SrMn3(P2O7)2 (P21/c): calculated and measured properties

### Volume
| source | value | notes |
|---|---|---|
| r2SCAN+U | 12.27 Å³/atom | calculated |
| measured | 12.17 Å³/atom | 293 K, diffraction |